spinel MnFe2O4 (Fd-3m)
functional: vdW-DF2
elastic constant C33: 187 GPa
elastic constant C44: 68.4 GPa
elastic constant C66: 68.4 GPa

TbB₄ (terbium boride) (P4/mbm, No. 127)
functional: r²SCAN+D3
elastic constant C33: 468 GPa
elastic constant C44: 123 GPa
elastic constant C66: 144 GPa

wolframite-type MgWO₄ (P2/c, No. 13)
functional: vdW-DF-cx
elastic constant C33: 277 GPa
elastic constant C44: 75.4 GPa
elastic constant C66: 46.0 GPa

Ti₂GeC MAX phase
functional: revTPSS
elastic constant C33: 314 GPa
elastic constant C44: 134 GPa
elastic constant C66: 113 GPa

Fe2As (P4/nmm)
functional: r2SCAN
elastic constant C33: 195 GPa
elastic constant C44: 22.4 GPa
elastic constant C66: 51.8 GPa

Au
functional: HSEsol
elastic constant C33: 191 GPa
elastic constant C44: 41.3 GPa
elastic constant C66: 41.3 GPa
experimental value: C44 = 42 GPa (fcc)

Ti2CS (P63/mmc)
functional: vdW-DF3-opt2
elastic constant C33: 369 GPa
elastic constant C44: 172 GPa
elastic constant C66: 122 GPa

Bi₂Ge₃O₉ (P6₃/m, No. 176)
functional: r²SCAN+D4
elastic constant C33: 84.0 GPa
elastic constant C44: 31.3 GPa
elastic constant C66: 48.2 GPa

β-K2SO4-type Tl₂SeO₄
functional: r2SCAN
elastic constant C33: 29.4 GPa
elastic constant C44: 6.1 GPa
elastic constant C66: 8.8 GPa

β-AgI (P6₃mc, No. 186)
functional: HSE06+D3
elastic constant C33: 45.3 GPa
elastic constant C44: 3.4 GPa
elastic constant C66: 3.4 GPa
experimental value: C33 = 35.4 GPa (β, single crystal, 298 K, constant electric field), C44 = 3.73 GPa (β, single crystal, 298 K, constant electric field), C66 = 3.99 GPa (wurtzite, 298 K)

γ-TiAl
functional: AM05
elastic constant C33: 176 GPa
elastic constant C44: 124 GPa
elastic constant C66: 40.5 GPa

rhombohedral LaAlO₃ (R3̄c, No. 167)
functional: optB88-vdW
elastic constant C33: 378 GPa
elastic constant C44: 115 GPa
elastic constant C66: 93.4 GPa
experimental value: C33 = 411 GPa (Brillouin scattering and ultrasound), C44 = 121 GPa (Brillouin scattering and ultrasound), C66 = 93 GPa (Brillouin scattering and ultrasound)